Computed values

r²SCAN+D4 run on triclinic PI₃Cl₆ (P1) finished: enthalpy of formation = -0.5 eV/atom
r2SCAN run on tetragonal La₂Cr₂O₃S₂ (I4/mmm) finished: enthalpy of formation = -2.5 eV/atom
DD-r²SCANH with spin-orbit coupling run on orthorhombic BaCdO₂ (Pnma) finished: calculated Eg = 3.0 eV
r2SCAN run on orthorhombic Rb₂O (dirubidium oxide) (Pnma) finished: mass density = 4.35 g/cc, cohesive energy = 2.49 eV/atom; vs measured: Rb2O (Fm-3m): density 4 g/cm³, cohesive energy 2.58 eV per atom (heats of formation)
r2SCAN run on BaY2PtO5 (P4/mbm) finished: net magnetic moment μ = 0.0 μ_B/atom
r2SCAN run on cubic perovskite rubidium calcium hydride finished: bulk modulus B = 26 GPa
r²SCAN fit to orders, mean field run on KCr5Te6Se2 (C2/m) finished: TC^MFA (total-energy mapping) = 402 K
r2SCAN run on rhombohedral ordered RbMg₀.₅Hg₀.₅F₃ (R-3m) finished: enthalpy of formation = -2.8 eV/atom
r²SCAN+U run on Li2FeO3 (Fddd) finished: enthalpy of formation = -1.9 eV/atom
r2SCAN run on tetragonal ordered Ba₀.₅Sr₀.₅OsO₃ (P4/mmm) finished: net magnetic moment μ = 0.0 μ_B/atom
r2SCAN run on hexagonal CsPaS₃ (P6₃/mmc) finished: mass density = 4.71 g/cc, decomposition energy ΔEd (compound minus competing phases) = 10 meV atom⁻¹, cohesive energy = 5.02 eV/atom
r²SCAN+rVV10 run on CaFeSbI7 (P-1) finished: net magnetic moment μ = 0.4 μ_B/atom
HSE06 run on Mn2VF6 (R3) finished: Eg (HSE06) = 2.75 eV
r2SCAN run on CrHfS2 (Cmcm) finished: net magnetic moment μ = 0.0 μ_B/atom
r²SCAN+U run on monoclinic K₄GeV₇O₂₀ (Pc) finished: volume = 14 Å³/atom
HSE06 run on triclinic Cs₁₂Ag₆F₁₉ (P1) finished: maximum local magnetic moment = 0.58 μB, Js = 0.01 T
r²SCAN+rVV10 run on monoclinic K₄V₅O₁₄ (C2) finished: mass density = 2.83 g/cc, decomposition energy ΔEd (compound minus competing phases) = 44 meV atom⁻¹, cohesive energy = 5.51 eV/atom
r²SCAN+rVV10 run on monoclinic Ga₃PSe₃ (Pc) finished: net magnetic moment μ = 0.0 μ_B/atom
r2SCAN run on trigonal NiCo₂O₆ (P-31m) finished: net magnetic moment μ = 0.0 μ_B/atom
r²SCAN+rVV10 run on rhombohedral ordered Rb₁.₅Li₁.₅Sb (R-3m) finished: mass density = 3.03 g/cc, decomposition energy ΔEd (compound minus competing phases) = 42 meV atom⁻¹, cohesive energy = 2.22 eV/atom
G0W0 with spin-orbit coupling run on rhombohedral TlIF₆ (R3) finished: calculated Eg = 7.0 eV
r²SCAN+U+rVV10 run on K2MnF5 (P4/mmm) finished: volume = 17 Å³/atom
HSE06 run on orthorhombic K₂LaBr₅ (Pnma) finished: calculated direct band gap = 5.31 eV
r2SCAN run on ZrVGe (P4/nmm) finished: mass density = 7.06 g/cc, cohesive energy = 5.50 eV/atom, total DOS at the Fermi energy = 0.40 per eV per atom
r2SCAN run on CdCr8Ge3S16 (P-4m2) finished: maximum local magnetic moment = 2.87 μB, Js = 0.51 T, absolute value of the spin polarization at EF = 100 %, FM stabilisation energy against the most favourable competing order = 5 meV per magnetic atom
r²SCAN+rVV10 run on monoclinic NbI₃ (niobium triiodide) (C2/m) finished: mass density = 5.36 g/cc, decomposition energy ΔEd (compound minus competing phases) = 38 meV atom⁻¹
PET-MAD, Reuss's bound at 300 K (on a structure that the potential relaxed and DFT didn't) run on orthorhombic MoB₂O₆ (Pmn2₁) finished: Reuss bulk modulus at room temperature from a machine-learning interatomic potential = 10 GPa
r²SCAN+rVV10 run on CsCuZnSe2 (Cccm) finished: mass density = 5.69 g/cc, decomposition energy ΔEd (compound minus competing phases) = 17 meV atom⁻¹, cohesive energy = 3.27 eV/atom
r2SCAN run on trigonal LiBF₄ (lithium fluoroborate) (P3₁21) finished: mass density = 2.13 g/cc, decomposition energy ΔEd (compound minus competing phases) = -75 meV atom⁻¹, cohesive energy = 5.05 eV/atom; vs measured: density 1.967 g/cm³
r²SCAN+rVV10 run on tetragonal Cs₂TaBr₆ (I4/mmm) finished: mass density = 5.02 g/cc, decomposition energy ΔEd (compound minus competing phases) = -32 meV atom⁻¹, cohesive energy = 3.66 eV/atom
PBE run on tetragonal Ti₂FeCoSb₂ (I-42d) finished: net magnetic moment μ = 0.2 μ_B/atom
r²SCAN+rVV10 run on monoclinic Bi₂O₃ (bismuth trioxide) (C2/m) finished: volume = 18 Å³/atom; vs measured: Bi2O3 (P-421c): volume 16.88 Å³/atom (diffraction)